{"compound": "In6P2AsSb3", "space_group": "Pmm2", "system": "neutral indium monovacancy (site 2 of 6), 24-atom cell, from the pure elements", "method": "MACE-MPA-0+D3(BJ) (machine-learned potential)", "defect formation energy [eV]": 1.99}
{"compound": "V2AlC", "system": "(11-20) film, about 7 Å thick (on the ordered crystal's own axes), with In for the outermost Al", "method": "PBEsol", "work function [eV]": 3.79}
{"compound": "cubic Laves phase NbCo2", "system": "chromium replacing cobalt, 1 in 16", "method": "HSE06", "density of states within about 0.4 eV of the Fermi level [states/eV per atom]": 0.792}
{"compound": "cubic GaP", "system": "vanadium replacing gallium, 1 in 27", "method": "HSE06", "remark": "doubtful: it includes the strain energy of another functional's geometry", "substitution energy [eV]": 0.31}
{"compound": "HfAgZn", "space_group": "I4mm", "system": "neutral Zn vacancy, 27-atom cell", "method": "PBEsol", "mean outward shift of the defect site's first shell of neighbours [Å]": -0.006, "largest shift of a host atom [Å]": 0.219}
{"compound": "ordered Sb2S0.5Te2.5", "space_group": "Cm", "system": "two-dimensional structure, 3 layers", "method": "HSEsol", "calculated smallest direct gap [eV]": 0.292}
{"compound": "CdCoC2O6", "space_group": "R-3", "system": "neutral O vacancy, 40-atom cell, from the pure elements", "method": "r2SCAN+rVV10", "defect formation energy [eV]": 4.73}
{"compound": "MgTaRuCo", "space_group": "F-43m", "system": "rhodium replacing cobalt, 1 in 8", "method": "PBEsol", "substitution energy [eV]": -0.96}
{"compound": "A15 Nb3Ge", "system": "scandium replacing germanium, 25% Sc", "method": "HSEsol", "density of states within about 0.4 eV of the Fermi level [states/eV per atom]": 0.640}
{"compound": "RbBi2Br7(010) surface", "space_group": "P-1", "system": "9.1 Å film", "method": "LDA", "electron affinity [eV]": 4.10}
{"compound": "CaMg2AsSb(11-20) surface", "space_group": "P3m1", "system": "6.7 Å film", "method": "HSEsol", "calculated smallest direct gap [eV]": 1.453}
{"compound": "Rh2CoSn", "space_group": "I4/mmm", "method": "PBEsol", "net moment [μB/atom]": 0.55, "experiment": "saturation moment per atom 0.61 μB"}
{"compound": "Hf5CN4", "space_group": "I4/mmm", "method": "r2SCAN+SOC", "remark": "doubtful", "density of states within about 0.4 eV of the Fermi level [states/eV per atom]": 0.249}
{"compound": "ordered Hg0.6Zn0.4Te(100) surface", "space_group": "C2", "system": "5.0 Å film", "method": "r2SCAN+D3(BJ)", "surface energy [J/m2]": 0.42}
{"compound": "Hf2TiGeO8", "space_group": "Pmmm", "system": "neutral oxygen monovacancy (next to 1 Hf and 2 Ti), 36-atom cell, from the pure elements", "method": "MACE-MPA-0 (machine-learned potential)", "defect formation energy [eV]": 4.28}
{"compound": "SrAl4O7", "space_group": "C2/c", "system": "Hg substituting for Al (site 1 of 2), 1 in 16", "method": "PBEsol", "net spin moment of the cell [μB]": 1, "largest spin moment on one atom [μB]": 0.176}
{"compound": "Zr5Ti2N7", "space_group": "R-3m", "method": "r2SCAN+SOC", "density of states within about 0.4 eV of the Fermi level [states/eV per atom]": 0.349}
{"compound": "PtAg(010) surface", "space_group": "Pmmn", "system": "4.7 Å film", "method": "LDA", "density of states within about 0.2 eV of the Fermi level [states/eV per atom]": 0.692}
{"compound": "Y2NiSi2(010) surface", "space_group": "C2/m", "system": "8.3 Å film", "method": "PBEsol", "surface energy [J/m2]": 1.80}
{"compound": "TiCu2(010) surface", "space_group": "Cmcm", "system": "4.5 Å film", "method": "LDA", "work function [eV]": 4.77}
{"compound": "In7P2As2Sb3", "space_group": "R3m", "method": "HSE06", "energy of formation [eV/atom]": -0.25}
{"compound": "skutterudite IrAs3", "system": "cobalt replacing iridium, 1 in 8", "method": "HSE06", "calculated widest gap near the Fermi level [eV]": 0.572, "calculated gap between filled and empty levels [eV]": 0.572}
{"compound": "Zr4CSb2As", "system": "slab model of the (11-20) surface, about 7 Å thick, with Sn for the outermost Sb", "method": "PBEsol", "mean distance to the nearest neighbour [Å]": 2.509, "height between the outermost atoms [Å]": 6.378, "distance from a replaced site to the nearest atom of the rest of the film [Å]": 2.880}
{"compound": "HgZn2S2Te", "space_group": "P3m1", "system": "arsenic replacing sulfur (next to 1 Hg and 3 Zn), 1 in 8", "method": "PBEsol", "calculated gap between filled and empty levels [eV]": 0.000}
{"compound": "La2Cu3ZnSn4", "space_group": "P-4m2", "method": "PBEsol", "density of states within about 0.4 eV of the Fermi level [states/eV per atom]": 0.300}
{"compound": "Ir3Co", "space_group": "P-6m2", "system": "ruthenium replacing cobalt, 1 in 9", "method": "PBEsol", "density of states within about 0.4 eV of the Fermi level [states/eV per atom]": 1.168, "spin polarisation near the Fermi level [%]": 0.98, "net spin moment of the cell [μB]": 14.04, "largest spin moment on one atom [μB]": 1.683}
{"compound": "Y5RuIn4", "space_group": "P4/mmm", "system": "neutral ruthenium monovacancy, 40-atom cell, from the pure elements", "method": "PBEsol", "defect formation energy [eV]": 0.91}
{"compound": "Mn2Bi3", "space_group": "R-3c", "system": "(10-11) surface, 8.5 Å film", "method": "r2SCAN", "mean distance to the nearest neighbour [Å]": 2.790, "distance between the film's outermost nuclei [Å]": 7.642, "shortest distance between two atoms [Å]": 2.736}
{"compound": "SrRuRhSi2(100) surface", "space_group": "I-4m2", "system": "8.3 Å film", "method": "PBEsol", "work function [eV]": 4.01}
{"compound": "FeCo3Pt4", "space_group": "I4/mmm", "method": "PBEsol+DMFT", "largest lasting moment of a d shell in the paramagnet [μB]": 2.796, "largest instantaneous moment of a d shell [μB]": 2.985}
{"compound": "FrCdI3(110) surface", "space_group": "C2/m", "system": "17.4 Å film", "method": "PBEsol", "ionization energy [eV]": 5.94}
{"compound": "Ti3MoGa2", "space_group": "P4/mmm", "system": "(110) surface, 6.8 Å film", "method": "r2SCAN+SOC", "work function [eV]": 4.52}